Calculated properties

| compound | space group | case | theory | result | experiment |
|---|---|---|---|---|---|
| ZrHfSiGe | Pmm2 | - | WC | density of states within about 0.2 eV of the Fermi energy 0.382 states/eV per atom | - |
| Sn2Pb3CGe4 | R3m | - | GGA-PBE | density of states within about 0.2 eV of the Fermi energy 0.182 states/eV per atom | - |
| Sr2PdAu3Ge4 | Ibam | Ibam-ordered, unlike-pair fraction 50% | r²SCAN | density 9.182 g/cm^3; nearest-neighbor distance averaged over all atoms 2.731 Å; lattice parameter a 6.362 Å; unit cell dimension b 12.83 Å; c-axis lattice parameter 10.31 Å | - |
| MgZn4S3Se2 | R3m | -1.2% [1-100] uniaxial strain | PET-MAD-S 1.6 (machine-learned potential) | mean atomic volume 21.3 A^3/atom | - |
| PbBi2SnO6 | R3 | - | PBE0@PBE | calculated smallest direct gap 4.052 eV | - |
| ZnN4H8Br2 | C2/m | +1% isotropic strain within the (001) plane | r²SCAN | lattice parameter a 9.402 Å; unit cell dimension b 8.340 Å; c-axis lattice parameter 4.169 Å; density 3.057 g/cm^3; nearest-neighbor distance averaged over all atoms 1.300 Å; minimum distance from Br to its nearest neighbors 2.524 Å | - |
| TiW2NbSi4 | Pmm2 | +2% [010] uniaxial strain | r²SCAN | lattice parameter a 3.091 Å; unit cell dimension b 8.104 Å; c-axis lattice parameter 4.789 Å; density 8.594 g/cm^3; nearest-neighbor distance averaged over all atoms 2.608 Å; minimum distance from W to its nearest neighbors 2.575 Å | - |
| MgZn2Te3 | P3m1 | - | GGA-PBEsol | lattice parameter a 4.359 Å; c-axis lattice parameter 21.64 Å; density 5.017 g/cm^3; nearest-neighbor distance averaged over all atoms 2.661 Å | - |
| LiBr | Fm-3m | keeping the LiCl lattice | GGA-PBE | low-frequency dielectric constant 8.2 | unstrained LiBr (NaCl type, Fm-3m): static permittivity = 13.2 (infrared reflectivity oscillator fit) |
| 2H-SiC | P6_3mc | - | PBE0@PBE | calculated smallest direct gap 5.699 eV | SiC (cubic, F-43m): smallest direct gap = 6.0 eV (300 K) |
| α-MnTe | P63/mmc | -1.5% uniaxial strain along [0001] | PW91 | maximum local spin moment 4.239 μ_B | unstrained MnTe (NiAs type, P63/mmc): ordered moment = 5 μB (for Mn) |
| LiAgCl2 | R3m | - | GGA-PBEsol | density 3.395 g/cm^3; nearest-neighbor distance averaged over all atoms 2.398 Å; lattice parameter a 3.989 Å; c-axis lattice parameter 19.77 Å; mean distance d_avg of the 4 nearest atoms from the Li site 2.384 Å | - |
| InGa4AlN6 | P3m1 | - | MACE-MPA-0 (machine-learned potential) | mean atomic volume 12.2 A^3/atom | - |
| MgZn3Se4 | P3m1 | +4.5% isotropic strain within the (0001) plane | PBEsol+D3(BJ) | strain energy E_s 29.67 meV per atom; mean biaxial stress (tension positive) 4.398 GPa | - |
| GaAlAs2 | P3m1 | +2% isotropic strain within the (0001) plane | AM05 | lowest zone-center optical phonon frequency (negative if imaginary) 62.62 1/cm | - |
| P-Cu2WS4 | - | +3% isotropic strain within the (001) plane | PET-OMAD-S+D3(BJ) (machine-learned potential) | mean atomic volume 20.4 A^3/atom | - |
| Ru4Pt2NiAl7 | P4mm | at a pressure of 4 GPa | GGA-PBEsol | mean atomic volume 13.0 A^3/atom | - |
| HfS2 | - | 2D sheet | HSE06@PBE | conduction band minimum below the vacuum level 4.74 eV | - |
| InAlPSb | P3m1 | -2% isotropic strain within the (11-20) plane | rev-vdW-DF2 | mean atomic volume 27.3 A^3/atom | - |
| Sn4SiGe3 | P3m1 | +3.6% shear strain between [0001] and [11-20] | GFN1-xTB (tight binding) | strain energy E_s 2.179 meV per atom; τ_shear 0.672 GPa | - |
| Ba2ZrTiO6 | P4/mmm | +2% isotropic strain within the (110) plane | r²SCAN | electron effective mass 0.72 m_e | - |
| CsYHgSe3 | Cmcm | +2% isotropic strain within the (001) plane | LDA | mean atomic volume 30.2 A^3/atom | unstrained CsYHgSe3 (Cmcm): volume = 30.65 Å³/atom (153 K, diffraction) |
| SnSe2 | - | sheet | LDA | lowest zone-center optical phonon frequency (negative if imaginary) 111.5 1/cm | - |
| ZnSiO3 ilmenite | - | - | mBJ | calculated band gap E_g 5.61 eV | - |